{"formula": "alpha-LiAlO2", "sg": "R-3m", "experimental value": "LiAlO2 (P41212): volume = 10.52 Å³/atom (diffraction)", "xc": "GGA-PBE", "volume [Å³ per atom]": 8.3}